First-principles data

compound & symmetry & system & functional & remark & result & experiment \\
\hline
orthorhombic GaIn$_3$P$_3$Sb & Amm2, no. 38 & (010) facet, film thickness 16.7 Å & PET-OMat-S (machine-learned potential) & - & surface energy γ 0.6 J/m2 & - \\
tetragonal CaMg$_3$Sr$_2$ & P4/mmm, no. 123 & (110) facet, film thickness 5.7 Å & r2SCAN+rVV10 & - & calculated bandgap 0.0 eV & - \\
trigonal MnRh$_3$Sc$_2$ & P$\bar{3}$m1, no. 164 & - & AM05 & - & DOS within ~0.2 eV of E$_F$ 0.292 states/eV per atom; degree of spin polarisation around E$_F$ 22.26 %; maximum site-projected spin moment 3.835 μB & - \\
tetragonal AsBaSc & P4/nmm, no. 129 & (101) facet, film thickness 4.0 Å & r2SCAN+SOC & - & workfunction 3.1 eV & - \\
cubic Ba$_3$O$_5$Si & P$\bar{4}$3m, no. 215 & - & PBEsol+D4 & - & conduction-band effective mass 0.41 mₑ & - \\
Pt2AuZn3 & P4/mmm & (110) surface, 8.0 Å film & r²SCAN & - & calculated bandgap 0.0 eV & - \\
monoclinic O$_3$PbZr & P2$_1$/c, no. 14 & (110) facet, film thickness 8.7 Å & r²SCAN & - & surface energy γ 0.9 J/m2 & - \\
cubic BaO$_3$Zr & Pm$\bar{3}$m, no. 221 & $\mathrm{Mg_{Ba}}$, substitution level 1/8 & HSE06 & doubtful: it includes the strain energy of another functional's geometry & energy of substitution 2.6 eV & - \\
CuZn2WO6 & P1 & neutral O vacancy (site 1 of 6), 30-atom cell & HSE06 & doubtful: the result may owe much to the strain of another method's geometry & calculated largest gap near E$_F$ 0.627 eV; calculated gap between the highest occupied and lowest unoccupied levels 0.627 eV & - \\
gray As & R-3m & sheet, 1 layer & rVV10 & - & cleavage energy 0.5 J/m2 & - \\
Rh3NiB2 & C2/m & (100) surface, 5.5 Å film & PET-OMat-S (machine-learned potential) & - & surface energy γ 2.0 J/m2 & - \\
tetragonal Ga$_5$HfMg$_2$ & I4/mmm, no. 139 & (100) facet, film thickness 10.0 Å & HISS & - & DOS within ~0.2 eV of E$_F$ 0.350 states/eV per atom & - \\
tetragonal AgAu$_5$Sb & P4/mmm, no. 123 & - & r²SCAN & - & DOS within ~0.4 eV of E$_F$ 0.350 states/eV per atom & - \\
Nb5Te4 & I4/m & Ge substituting for Nb (12-fold site), 1 in 15 & HSE06 & doubtful: the cells may differ in a second way, such as a distortion that only some of them made, so their differences needn't come from the stated change & energy of substitution -0.3 eV & - \\
monoclinic C$_4$Hf$_5$N & C2/m, no. 12 & $\mathrm{N_{C}}^{0}$ (site 2 of 2), supercell of 30 atoms & r²SCAN & - & DOS within ~0.4 eV of E$_F$ 0.165 states/eV per atom & - \\
monoclinic AgAsGeO$_5$ & C2/c, no. 15 & $\mathrm{V_{Ag}}^{0}$, 32-atom simulation cell, with respect to the elemental phases & r²SCAN & - & energy of formation 0.9 eV & - \\
monoclinic Li$_2$NiO$_3$ & C2/m, no. 12 & (010) facet, film thickness 12.6 Å & PBEsol & - & net magnetization 0.1 μB per atom & - \\
orthorhombic GeSi$_9$Sn$_2$ & Pmm2, no. 25 & $\mathrm{V_{Ge}}^{0}$, 48-atom simulation cell, with respect to the elemental phases & PET-OMat-S (machine-learned potential) & doubtful: a label or description may not fit the structure that was computed & energy of formation 1.3 eV & - \\
hexagonal Sc$_2$TiZn$_6$ & P6/mmm, no. 191 & (10$\bar{1}$0) facet, film thickness 6.4 Å & PBEsol+DMFT & - & maximum dynamically screened moment of a d shell in the paramagnetic state 0.879 μB; largest instantaneous d-shell magnetic moment 1.919 μB; quasiparticle mass enhancement 1.293 & - \\
HfTi3Bi2P2 & P3m1 & (11-20) surface, 5.5 Å film & BEEF-vdW & doubtful: it includes the strain energy of another functional's geometry & surface energy γ 1.4 J/m2 & - \\
Cr$_2$GaN MAX phase & - & $\mathrm{Ni_{Cr}}$, substitution level 1/16 & r²SCAN & doubtful & energy of substitution 0.8 eV & - \\
hexagonal AsBeLi & P6$_3$mc, no. 186 & (11$\bar{2}$0) facet, film thickness 3.8 Å & rev-vdW-DF2 & - & calculated bandgap 1.1 eV & - \\
tetragonal Ir$_2$LaZr$_2$ & I4/mmm, no. 139 & $\mathrm{La_{Zr}}^{0}$, supercell of 25 atoms & HSEsol & - & DOS within ~0.4 eV of E$_F$ 0.639 states/eV per atom & - \\
BaAu2GaAl & I-4m2 & neutral H interstitial, 25-atom cell & r²SCAN & - & DOS within ~0.4 eV of E$_F$ 0.458 states/eV per atom & - \\
monoclinic MoS$_2$Te$_2$W & P2/m, no. 10 & two-dimensional structure, 1 monolayer & SCAN+rVV10 & doubtful & electron affinity χ 3.2 eV & - \\
orthorhombic Co$_4$Ge$_2$Si$_2$Ta$_3$ & Immm, no. 71 & - & r2SCAN+rVV10 & doubtful: it includes the strain energy of another functional's geometry & ΔE$_f$ -0.4 eV/atom & - \\
monoclinic Ag$_4$Cu & C2/c, no. 15 & (001) facet, film thickness 4.6 Å & HSE06 & doubtful & workfunction 4.5 eV & - \\
tetragonal CGe$_3$Si$_4$ & I$\bar{4}$2m, no. 121 & $\mathrm{B_{C}}$, substitution level 1/8 & PBEsol & - & calculated gap between the highest occupied and lowest unoccupied levels 0.000 eV & - \\
trigonal ordered GaTe$_{0.25}$S$_{0.75}$ & P3m1, no. 156 & $\mathrm{V_{Ga}}^{0}$ (site 1 of 4), 32-atom simulation cell, with respect to the elemental phases & BEEF-vdW & doubtful: it includes the strain energy of another functional's geometry & energy of formation 2.5 eV & - \\
C11b PdTi$_2$ & - & - & r²SCAN & - & unit-cell parameter a 3.101 angstrom; c lattice constant 9.940 angstrom & a = 3.09, c = 10.054 Å (X-ray powder diffraction) \\
monoclinic GaN$_6$ScY$_4$ & C2/m, no. 12 & - & HSE06 & doubtful: the cell and its end members may not have kept one structure & mixing energy relative to Y$_5$ScN$_6$ and Ga$_5$ScN$_6$ in the C2/m structure 84.50 meV/atom & - \\
trigonal Al$_4$AsN$_2$P & P3m1, no. 156 & (11$\bar{2}$0) facet, film thickness 5.3 Å & PBEsol & - & ionization energy 5.3 eV & - \\